formula, space group, functional, result, measured
GaP (gallium monophosphide), -, r²SCAN, heat of formation -0.5 eV atom⁻¹, "formation enthalpy -103.2 kJ/mol, or -0.5348 eV/atom (298 K, tin solution calorimetry)"
Na4BaO3, R-3, r²SCAN, theoretical density 3.62 g/cm^3; atomisation energy per atom 3.51 eV atom⁻¹, -